Formula; Space group; Method; Formation energy [eV per atom]; expt.
α-CsCl; Pm-3m; GGA-PBE; -2.0; formation enthalpy -443.1 kJ/mol (298.15 K, evaluated thermochemical data)
Ni2ScSi2; No. 139; GGA-PBEsol; -0.9; -